Calculated properties

* rhombohedral Hg3Zn2S5 in R3m: PET-MAD-S 1.6 (machine-learned potential) (remark: without LO-TO splitting) top optical phonon 329 cm-1
* orthorhombic Sr2Pt3Ag4 in Fmmm: GGA-PBEsol (remark: without LO-TO splitting) top optical phonon 198 cm-1
* triclinic C6H14N4O4Te2 in P-1: r2SCAN+D3(BJ) (remark: without LO-TO splitting) top optical phonon 3547 cm-1
* cubic TiIrCoPt in F-43m: optPBE-vdW (remark: without LO-TO splitting) top optical phonon 169 cm-1
* rhombohedral ScCsSe2 in R-3m: PET-OMat-S (machine-learned potential) (remark: without LO-TO splitting) top optical phonon 254 cm-1
* Cu3Ga2 in P-3m1: PET-MAD-S 1.6 (machine-learned potential) (remark: without LO-TO splitting) top optical phonon 257 cm-1
* TiNbSb in I4mm: GGA-PBEsol (remark: without LO-TO splitting) top optical phonon 241 cm-1
* trigonal Mg4S2SeTe in P3m1, +2% biaxial strain in the (0001) plane, other dimensions held: GGA-PBEsol (remark: without LO-TO splitting) top optical phonon 343 cm-1
* orthorhombic Ag2PdO2 in Immm, +2% biaxial strain in the (010) plane: PET-MAD-S 1.6 (machine-learned potential) (remark: without LO-TO splitting) top optical phonon 493 cm-1
* tetragonal PtFe6Ni7 in P4/mmm: PET-OMat-S (machine-learned potential) (remark: without LO-TO splitting) top optical phonon 277 cm-1
* monoclinic Nb2S5 in C2/m: MACE-MPA-0 (machine-learned potential) (remark: without LO-TO splitting) top optical phonon 443 cm-1
* orthorhombic CS2 in Cmce: HSE06+D3 (remark: without LO-TO splitting) top optical phonon 1593 cm-1; vs measured: highest zone-centre phonon 1530 cm⁻¹ (ATR infrared)